Simulation summary

- trigonal strontium zinc tantalate in P-3m1: r2SCAN meta-GGA electron effective mass 0.87 m₀
- trigonal Sc2NH in P3m1: r2SCAN meta-GGA max. atomic moment 0.13 μB, magnetic polarization J 0.16 T, abs((N_↑ − N_↓)/(N_↑ + N_↓)) at E_F 12 %, energy of the lowest non-ferromagnetic order relative to the ferromagnetic state 108.3 meV per magnetic atom
- orthorhombic Mg2SrGe2O7 in Cmcm: r2SCAN meta-GGA mass density 3.76 g/cm3, formation energy ΔE_cp relative to the most competing phases 46 meV per atom, cohesive energy (E_coh) 5.24 eV/atom
- hexagonal BaNdO4B in P-62m: PBE0 mean atomic volume 15.2 Å^3/atom
- rhombohedral Ag3B6O10I in R3m, gap: HSE06, wavelength: 532, thickness: 500: r2SCAN with independent particles and HSE06's gap, at 532 nm n at 532 nm (for ħω < direct E_g) 1.90, birefringence Δn at 532 nm for a photon energy below the direct gap 0.094
- Li2PoF6 in P-31m: HSE06 hybrid DFT calculated band gap E_g 6.43 eV
- cubic TcScCaH6 in F-43m: r2SCAN meta-GGA formation enthalpy -0.60 eV/atom
- cubic BaSbO3 in Pm-3m: r2SCAN meta-GGA calculated band gap E_g 0.00 eV; vs measured: BaSbO3 (breathing-distorted cubic perovskite, Fm-3m): smallest direct gap 2.54 eV (powder, 300 K, diffuse reflectance spectroscopy)
- CaLa2Sn in P4/mmm: r2SCAN meta-GGA net spin moment 0.00 μ_B/atom
- cubic calcium fluoride hydride in F-43m: r2SCAN+rVV10 formation enthalpy -2.46 eV/atom
- orthorhombic SrO2C2N2 in Fdd2: r2SCAN meta-GGA mass density 2.81 g/cm3, formation energy ΔE_cp relative to the most competing phases 108 meV per atom, cohesive energy (E_coh) 5.87 eV/atom
- triclinic PbK2H2S3 in P1: at 0 K, r2SCAN+rVV10 largest clamped electro-optic coefficient 37.38 pm/V, clamped n³r along the optimal direction 355.5 pm/V, maximum clamped EO figure of merit n³r/ε_r (ε_r in the field direction) 20.36 pm/V
- monoclinic LaO4I in Cc: r2SCAN+D4 net spin moment 0.00 μ_B/atom
- cubic NbCsI6 in F-43m: r2SCAN+rVV10 net spin moment 0.00 μ_B/atom
- ScZn2 in P63/mmc: linear response in PBEsol electron-phonon coupling constant λ 0.50
- monoclinic BiI2Cl in C2/m: an optimally tuned hybrid (PBE-based) tuned short-range Fock exchange fraction α 36.8 %, WF spread Ω for the orbital used to tune the hybrid 2.32 Å²